| Crystal | Symmetry | System | Theory | Remark | Result | experiment |
|---|---|---|---|---|---|---|
| Fe3PdB2 | Fmm2, no. 42 | - | r²SCAN | - | wavenumber of the lowest-lying optical phonon at the Brillouin zone centre (negative if imaginary) -102.5 cm^-1 | - |
| Ru3Zn | P4/mmm, no. 123 | lattice parameters set to Co3Zn values | LDA | - | DOS near EF (about ±0.2 eV) 0.861 states/eV per atom; Fermi velocity averaged over the Fermi surface 4.858 10⁵ m/s | - |
| Mg2Zn3Se5 | R3m, no. 160 | - | TM | doubtful: it includes the strain energy of another functional's geometry | formation energy from the elements -0.85 eV per atom | - |
| Na2InScS4 | P-3m1, no. 164 | - | HSE06 | - | theoretical bandgap energy 2.84 eV | - |
| KTlI2 | R3m, no. 160 | under uniaxial strain of +4.5% in the [11-20] direction | DD-RSH-CAM | - | theoretical bandgap energy 4.48 eV | - |
| AlN | Fm-3m | -3.6% biaxial strain in the (001) plane | MEAM (force field) | - | volume 8.2 Å³/atom | unstrained AlN (P63mc): volume 10.43 Å³/atom (diffraction) |
| LaSeF | R-3m, no. 166 | - | r²SCAN | without LO-TO splitting | ω_max(Γ) 372 cm^-1 | - |
| cubic SrCl2 | - | - | HISS+SOC | - | theoretical bandgap energy 7.29 eV | band gap 7.5 eV |
| Ca4CuZn | P4/mmm, no. 123 | - | HSE06 | - | DOS near EF (about ±0.2 eV) 0.746 states/eV per atom | - |
| SrMg2P2O8 | P-3 | - | RS-DDH | - | theoretical minimum direct band gap 8.980 eV | - |
| CaMgSeS | Amm2 | - | SevenNet-0+D3(BJ) (machine-learned potential) | - | volume 23.2 Å³/atom | - |
| Rb2AuCuS2 | C2/m, no. 12 | - | PBEsol | - | Debye temperature from elastic constants 136.8 K | - |
| Pb3SeTe2 | Immm | +2% biaxial strain in the (001) plane | HSE06 | - | volume 33.7 Å³/atom | - |
| MgZn3O4 | Amm2, no. 38 | - | LDA | - | volume 12.0 Å³/atom | - |
| MgPd2Ga | Cmcm, no. 63 | - | HSEsol | - | DOS near EF (about ±0.2 eV) 0.316 states/eV per atom | - |
| MnNi3Ga2 | P-3m1, no. 164 | biaxial ε∥ = -0.75%, (0001) plane | PBEsol | without LO-TO splitting | ω_max(Γ) 261 cm^-1 | - |